First-principles data

Task: estimate the GGA-PBEsol result for W2CoB2 (space group Immm) (uniaxial [100] strain of -1%).
Answer: mean density of states in a window of roughly ±0.2 eV centred on EF 0.475 states/eV per atom, energy difference ΔE with respect to the unstrained lattice 1.455 meV per atom and stress along the uniaxial loading direction (positive for tension) -4.399 GPa

Task: estimate the DFT-LDA result for rocksalt CrN (remark: not the ground state).
Answer: mean density of states in a window of roughly ±0.2 eV centred on EF 0.846 states/eV per atom, ⟨vF⟩ 3.435 10⁵ m/s, spin polarisation near the Fermi level 16.33 % and maximum spin magnetic moment on a single atom 1.262 Bohr magnetons
When it is measured, the ordered moment is 2.4 μB (for Cr, in the orthorhombic phase below the Néel point, by neutron diffraction).